DFT results

crystal & space group & system & method & remark & result & lab value \\
\hline
HgZnSe$_2$ & P$\bar{4}$m2 & - & PBEsol+D3(BJ) & - & shear modulus (Hill average) 15.93 GPa; Young's modulus (Hill average) 44.60 GPa; elastic constant C11 96.74 GPa; elastic constant C12 54.46 GPa; elastic constant C13 70.20 GPa & - \\
PbBePSb & Cc & - & r2SCAN & - & elastic Debye temperature 269.4 K & - \\
Zn$_3$CuPt$_4$ & I4/mmm & - & r2SCAN & - & density of states within about 0.2 eV of the Fermi level 0.259 states/eV per atom & - \\
Sr2PdGa3 & Fmmm & - & rMS-RPBEl & doubtful: it includes the strain energy of another functional's geometry & energy of formation -0.5 eV/atom & - \\
alpha-CF$_4$ & C2/c & pressurized to 6 GPa & HSE06+D3 & - & lattice constant a 7.843 Å; lattice constant b 3.848 Å; lattice constant c 7.485 Å; density 2.941 g/cm³; mean distance to the nearest neighbour 1.321 Å; shortest distance from C to its first shell of neighbours 1.320 Å & CF4 (C2/c): a = 8.435, b = 4.32, c = 8.48 Å (diffraction, on the paper's own axes) \\
Ba2SnO2S2 & P21/m & - & HSE06 & - & calculated band gap 3.4 eV & - \\
Ru$_5$PdGe$_3$ & Amm2 & at the lattice parameters of PdPt$_5$Ge$_3$ & r2SCAN & - & density of states within about 0.2 eV of the Fermi level 0.987 states/eV per atom; spin polarisation near the Fermi level -4.16 %; largest spin moment on one atom 1.148 μB & - \\
Hf2Zn3Si & Fmmm & - & r2SCAN & - & energy of formation -0.4 eV/atom & - \\
AlLaTeSe & Pm & - & MGGAC & - & calculated smallest direct gap 1.286 eV & - \\
Zn6Te5Se & C2/m & - & BLYP & - & calculated band gap 0.0 eV & - \\
Al$_2$IrCoBe$_8$ & P$\bar{4}$m2 & pressurized to 6 GPa & PBEsol & - & volume 9 Å³/atom & - \\
K$_3$Cs$_3$As$_2$ & R$\bar{3}$m & - & MACE-MPA-0 (machine-learned potential) & - & energy of formation -0.2 eV/atom & - \\
NiGaLa$_2$O$_6$ & R$\bar{3}$ & - & HSE06 & - & largest spin moment on one atom 1.194 μB & - \\
Ba2ZnO3 & Immm & - & DSH & - & calculated band gap 3.2 eV & - \\
β-SnSe & - & +1.5% isotropic strain within the (001) plane & M06-SX & - & calculated smallest direct gap 0.961 eV & unstrained SnSe (orthorhombic, Pnma): smallest direct gap 1.2 eV (300 K) \\
GaNi$_8$Ca$_3$ & R3m & pressurized to 5 GPa & SOGGA & - & volume 13 Å³/atom & - \\